hexagonal Ca2Zn2GeSn (P-6m2)
functional: DFT-PBEsol
E_f: -0.51 eV/atom

monoclinic MgHf2In (C2/m)
functional: HISS
theoretical bandgap energy: 0.00 eV

monoclinic Rb4RhO4 (C2/m)
functional: MACE-MPA-0 (machine-learned potential)
G_Hill: 13.00 GPa
Young's modulus E in the Hill approximation: 33.57 GPa
Poisson's ratio (Hill): 0.291
longitudinal sound speed in the polycrystalline material: 3.241 km/s
polycrystalline shear wave velocity: 1.761 km/s
elastic-constant Debye temperature TD: 207.5 K

cubic Ba2RuTlO6 (Fm-3m), at the lattice parameters of Ba2RuAlO6
functional: PBEsol+DMFT
maximum PM-phase persistent d-shell moment: 2.289 μB
largest instantaneous d-electron local moment: 2.613 μB

NbSi (Fm-3m)
functional: sX-LDA
remark: doubtful: it includes the strain energy of another functional's geometry
ΔE relative to Cmcm: 367.3 meV/atom

AlNbO4 (Cmmm), -3% uniaxial strain along [100]
functional: DFT (r2SCAN)
V/N: 10.0 Å^3/atom

rhombohedral In2Al2P3Sb (R3m), at the lattice parameters of Ga2Al2P3Sb
functional: DFT (r2SCAN)
min. optical phonon freq. at Γ (imag. as negative): 30.66 1/cm

tetragonal Hf2NbBi (P4/mmm), at the lattice parameters of Hf2NbSb
functional: DFT (r2SCAN)
min. optical phonon freq. at Γ (imag. as negative): 101.9 1/cm

chalcopyrite magnesium silicon diphosphide, +2% axial strain in the [110] direction
functional: AM05
V/N: 21.1 Å^3/atom
experimental value: unstrained MgSiP2 (I-42d): volume 20.65 Å³/atom (diffraction)

MgCdS2 (P3m1), -1% uniaxial strain along [1-100]
functional: DFT (r2SCAN)
strain-induced change in total energy: 0.432 meV/atom
uniaxial stress (+ tensile, − compressive): -0.514 GPa

rhombohedral La2FeNiO6 (R-3)
functional: rVV10
V/N: 11.9 Å^3/atom

C54 TiGe2 (Fddd)
functional: MS2
DOS near EF (about ±0.2 eV): 0.350 states/eV per atom

RuPt (P4/mmm)
functional: optB88-vdW
V/N: 14.8 Å^3/atom

orthorhombic Al3PAs2 (Imm2)
functional: DFT (LDA)
V/N: 21.6 Å^3/atom

monoclinic ordered Sc0.5In0.5N (C2/m), +1.2% axial strain in the [001] direction
functional: hybrid DFT (HSE06)
theoretical bandgap energy: 2.59 eV

trigonal SnBi4S7 (P-3m1)
functional: r2SCAN+SOC
remark: doubtful: the gap is so narrow that the bands may be inverted
electron band mass: 0.25 m₀